Computed values

Within HSE06, CuAuPt4 (#123) (remark: doubtful: it includes the strain energy of another functional's geometry) is found to have an E_f of -0.05 eV per atom.

Al3InSbAs3 (#1) was studied in LDA (remark: doubtful: it includes the strain energy of another functional's geometry), where its E_f equals -0.33 eV per atom.

Within PET-OMat-S (machine-learned potential), AuZn4Ga (P4/mmm) is found to have an E_f of -0.09 eV per atom.

Within PET-MAD-S 1.6 (machine-learned potential), LuB2C (#55) is found to have an E_f of -0.67 eV per atom.

Ti6SnGePt (P-6) was studied in PET-OMat-S (machine-learned potential), where its E_f equals -0.53 eV per atom.

Co3PdNi3 (I4mm) was studied in r²SCAN, where its E_f equals 0.03 eV per atom.

Within TPSS, SrB6 (#221) (remark: doubtful: it includes the strain energy of another functional's geometry) is found to have an E_f of -0.48 eV per atom. Experiment gives it a formation enthalpy of -50.4 kcal/mol (298 K).

LaSrNaF6 (#143) was studied in HSE06, where its E_f equals -3.94 eV per atom.

Pd2SrSb (#62) was studied in LDA (remark: doubtful: it includes the strain energy of another functional's geometry), where its E_f equals -0.77 eV per atom.

Within OFR2, AlB2-type TbB2 (remark: doubtful: it includes the strain energy of another functional's geometry) is found to have an E_f of -0.59 eV per atom.

LaSb (#123) was studied in HSE06 (remark: doubtful: it includes the strain energy of another functional's geometry), where its E_f equals -1.22 eV per atom. Experiment gives LaSb (Fm-3m) a formation enthalpy of -261.1 kJ/mol (300 K, direct-reaction isoperibol calorimetry).

MoW2Se2S2Te2 (#8) was studied in PET-OMAD-S+D3(BJ) (machine-learned potential), where its E_f equals -0.57 eV per atom.